Calculated properties

## barium vanadium oxide Ba₈V₇O₂₂ [R3̄m]
DFT-r2SCAN results
volume: 15.0 Å^3/atom
experiment: volume = 14.90 Å³/atom (diffraction)

## CdSnSbP [I2₁2₁2₁]
r²SCAN+rVV10 results
volume: 29.5 Å^3/atom

## LaNiAsO [P4/nmm]
DFT-r2SCAN results
volume: 17.4 Å^3/atom

## 1T-niobium(IV) telluride, spin polarisation off
r²SCAN+D4 results
volume: 27.5 Å^3/atom
experiment: NbTe2 (C2/m): volume = 26.20 Å³/atom (diffraction)

## intermetallic BaIr₂Ga₂ [Fddd]
DFT-r2SCAN results
volume: 21.6 Å^3/atom

## GaAl7Si16O40(O2)4 [P1]
r²SCAN+rVV10 results
volume: 12.0 Å^3/atom

## ScSbO4 [Cmmm]
DFT-r2SCAN results
volume: 11.9 Å^3/atom

## intermetallic PdAu₆ [R3̄m]
DFT-r2SCAN results
volume: 17.2 Å^3/atom

## sodium gadolinium copper sulfide NaGd₂CuS₄ [Cmcm]
DFT-r2SCAN results
volume: 22.2 Å^3/atom

## indium orthoniobate [C2/m]
DFT-r2SCAN results
volume: 14.3 Å^3/atom
experiment: InNbO4 (P2/c): volume = 11.96 Å³/atom (diffraction)

## Ge2AsTe4 [C2/m]
r²SCAN+rVV10 results
volume: 28.0 Å^3/atom

## CaB₂C₄ [Amm2]
r²SCAN+rVV10 results
volume: 11.2 Å^3/atom